First-principles data

B3Ru2 (10-10) (P63/mmc, no. 194), film thickness 7.5 Å by GGA-PBEsol → electron work function 5.13 eV
ordered PtGe0.5Si0.5 (010) (P21/m, no. 11), film thickness 5.5 Å by RPBE → electron work function 4.49 eV
Al4GaInP6 (C222, no. 21), neutral P vacancy (next to 4 Al), supercell size: 24 atoms, reference: pure elements by GGA-PBEsol → defect formation energy 4.00 eV
Te2Zr (P-3m1, no. 164), two-dimensional crystal, 4L by LDA (VWN) → DOS near EF (about ±0.2 eV) 0.344 states/eV per atom
GeSeSn2Te2 (P3m1, no. 156) by PET-MAD-S 1.6 (machine-learned potential) → elastic tensor component C44 26.13 GPa, Poisson's ratio νH in the Hill approximation 0.230, longitudinal sound velocity vl (polycrystalline) 2.947 km s⁻¹, S-wave velocity of the polycrystalline material 1.744 km s⁻¹, elastic Debye temperature θD 185.4 K
GaPd2Sb (Pmn21, no. 31) by MACE-MPA-0 (machine-learned potential) → cell volume per atom 18.2 Å³ per atom
Ge5Si (100) (I-4m2, no. 119), H-passivated thin film, t = 8.0 Å by HSE06@PBE → VBM depth below vacuum 4.79 eV
MoS2TaTe2 (P-6m2, no. 187), Se on the S site, sublattice concentration 1/8 by PBE+D3(BJ) → DOS near EF (about ±0.4 eV) 0.467 states/eV per atom
Lu2TaNbO8 (P2), P substituting for O (site 2 of 4), 1 in 16 by SevenNet-l3i5+D3(BJ) (machine-learned potential) → ΔE_sub 6.92 eV
S4VW, neutral S vacancy (next to 2 V and 1 W) in a sheet, 36-atom supercell by GGA-PBEsol → DOS near EF (about ±0.4 eV) 0.395 states/eV per atom
HfNbCN (R3m), (11-20) surface, 9.4 Å film by MACE-MPA-0 (machine-learned potential) → γ_surf 2.51 J/m2
defect chalcopyrite CdGa2Se4 (I-4) by GGA-PBEsol → calculated density 5.330 g/cm^3, ⟨dNN⟩ 2.453 Å, cell parameter a 5.728 Å, c lattice constant 10.78 Å, average nearest-neighbor distance around Ga (CN = 4) 2.424 Å [measured: density = 5.32 g/cm³ (defect chalcopyrite), a = 5.743, c = 10.756 Å (structure refinement)]